Q: What does HSE06 give for wurtzite-derived Zn3WN4?
A: The calculated bandgap energy is 3.85 eV.
Experiment gives it a band gap of 4.0 eV (powder, diffuse reflectance).

Q: What does r2SCAN give for CuAgGa2 (R3m)?
A: The 450 nm reflectance is 74 %, the 550 nm reflectance is 76 %, the 633 nm reflectance is 76 % and the 650 nm reflectance is 76 %.